At the r2SCAN+rVV10 level, tetragonal B10F12 [I41/a] shows an energy of formation of -2.01 eV per atom. At the r2SCANh level, orthorhombic Cr2SiO4 [Fddd] shows a calculated least direct gap of 3.58 eV, a density of 4.27 g/cm³ and an energy above competing phases of 56 meV/atom. At the DFT-r2SCAN level, orthorhombic Nd2LuOs2 [Immm] shows a density of 11.55 g/cm³, an energy above competing phases of 118 meV/atom and a states at Fermi level of 0.57 per eV per atom. According to diffusion Monte Carlo on cohesion (with LDA's fixed nodes), Ba3Al3N5 [P-1] has a cohesive energy by diffusion Monte Carlo of 4.82 eV per atom. At the DFT-r2SCAN level, SrSi7P10 [P1] shows a change of the gap with temperature near 300 K at a fixed lattice, with r2SCAN's phonons of -0.417 meV/K. According to DFT-r2SCAN, the (02-21) face of rhombohedral Mg2RhCu3 [R-3m] has a surface energy of 1.49 J/m². At the DFT-r2SCAN level, Nb2Fe3Co [P63/mmc] shows a shear modulus of 81 GPa and a Young's modulus of 207 GPa. According to DFT-r2SCAN, monoclinic KNaZn3O4 [Cm] has a net moment of 0.00 μB per atom. Experimentally, Cu2TiTe3 (C2/m) has a volume of 22.98 Å³/atom (diffraction). According to r2SCAN+rVV10, monoclinic Cu2TiTe3 [C2/m] has a volume of 23.1 Å³ per atom. As measured, Sr4Fe6O13 (Iba2) has a volume of 12.73 Å³/atom (diffraction). At the r2SCAN+U level, orthorhombic Sr4Fe6O13 [Iba2] shows a volume of 12.7 Å³ per atom. At the DFT-r2SCAN level, orthorhombic CoB [Pnma] shows a shear modulus of 165 GPa and a Young's modulus of 424 GPa. At the DFT-r2SCAN level, tetragonal FeBe [P4/mmm] shows a calculated band gap of 0.00 eV. At the DFT-r2SCAN level, Sc6Fe2In [Immm] shows an energy of formation of -0.17 eV per atom. At the DFT-r2SCAN level, the (101) face of orthorhombic Co2GeP [Pmn21] (nonmagnetic calculation) shows a surface energy of 1.74 J/m². At the r2SCAN+DMFT at 600 K level, orthorhombic Ru3IrO8 [Immm] shows a magnetic ions' share of the states at the poorer edge of the gap by DMFT, taken as 0 if there is no gap or a wide band sets it of 0.00 %. At the DFT-r2SCAN level, tetragonal Ba5Pb3 [I4/mcm] shows a calculated band gap of 0.00 eV. At the DFT-r2SCAN level, monoclinic FeRh6B3 [Cm] shows a density of 10.27 g/cm³, an energy above competing phases of 40 meV/atom, a cohesive energy of 5.88 eV/atom and a states at Fermi level of 0.68 per eV per atom. At the r2SCAN+U+rVV10 level, SrTe2 [I4/mcm] shows a shear modulus of 23 GPa and a Young's modulus of 56 GPa. At the AFQMC on cohesion (with the RPA's size correction) level, tetragonal Sr4As2O [I4/mmm] shows a cohesive energy by AFQMC of 3.982 eV per atom and a share of the cohesive energy that comes from correlation of 38 %. At the DFT-r2SCAN level, cubic MgTi4O8 [F-43m] shows a density of 3.81 g/cm³, an energy above competing phases of 59 meV/atom, a cohesive energy of 6.50 eV/atom and a states at Fermi level of 0.18 per eV per atom. At the DFT-r2SCAN level, TlCuSe2 [I-42d] shows a bulk modulus of 54 GPa. According to DFT-r2SCAN, rhombohedral Ti8N5 [R-3m] has an energy of formation of -1.60 eV per atom. According to DFT-r2SCAN, the (0001) face of hexagonal Sc3Ni2Zn3 [P-62m] (nonmagnetic calculation) has a surface energy of 1.50 J/m². At the DFT-HSE06 level, BaCaSn2O6 [P4/mmm] shows a calculated band gap of 3.00 eV.